Simulation summary

HSE06 run on VP (I41md) finished: volume = 13 Å³ per atom [experimental value: VP (P63/mmc): volume 13.62 Å³/atom (diffraction)]
rVV10 run on AlGaIr4Mn2 (P4/mmm, #123) finished: volume = 14 Å³ per atom
PBEsol run on Mn5Ni (Amm2, #38), uniaxial [010] strain of +1% finished: volume = 10 Å³ per atom
PBEsol run on zircon-type scandium(III) phosphate (I41/amd, #141), uniaxial [100] strain of +0.8% finished: volume = 11 Å³ per atom [experimental value: unstrained ScPO4 (I41/amd): volume 10.43 Å³/atom (diffraction)]
r2SCAN run on AgZnSbO4 (I-4) finished: volume = 16 Å³ per atom
rVV10 run on CBr3F (fluorotribromomethane) (Pnma, #62), at 6 GPa finished: volume = 20 Å³ per atom
r2SCAN run on Co3SbSn2 (P4/mmm, #123) finished: volume = 16 Å³ per atom
HSE06 run on CdMgSe6Zn4 (P3m1, #156), uniaxial [1-100] strain of -1.5% finished: volume = 24 Å³ per atom